hexagonal Ti2PtNiAl2 (No. 187) by r2SCAN => volume 14.6 A^3/atom
orthorhombic Cd2HgSe2Te (No. 44) by PBEsol => volume 30.2 A^3/atom
monoclinic Au4AgGa (No. 10) by HSE06 => volume 17.3 A^3/atom
tetragonal NbSn2 (No. 140) by r2SCAN => volume 22.5 A^3/atom; vs expt.: NbSn2 (Fddd): volume 22.12 Å³/atom (diffraction)
trigonal Yb6O6SeS2 (No. 162) by HSE06 => volume 15.5 A^3/atom
Sr6Cu5AgZn6 (P-6) by r²SCAN+D3(BJ) => volume 22.0 A^3/atom
orthorhombic MoRuRhCo (No. 25) by PET-OMat-S (machine-learned potential) => volume 13.4 A^3/atom
tetragonal Ti2Co2Al (No. 127) by EAM (force field) (remark: doubtful: it relaxed to a cell whose proportions differ from the given one's by over 8%) => volume 15.5 A^3/atom
tetragonal Ti2TaNi (No. 123) by PBEsol (remark: doubtful: it relaxed to a cell whose proportions differ from the given one's by over 8%) => volume 15.1 A^3/atom
monoclinic Bi3SbSe4Cl4 (No. 8) by HSE06+D3(BJ) => volume 28.3 A^3/atom
orthorhombic Ti2HfIr2CoAlGa (No. 24) by PBEsol => volume 14.6 A^3/atom
tetragonal Cs2RhBr5 (No. 123) by PBEsol => volume 35.7 A^3/atom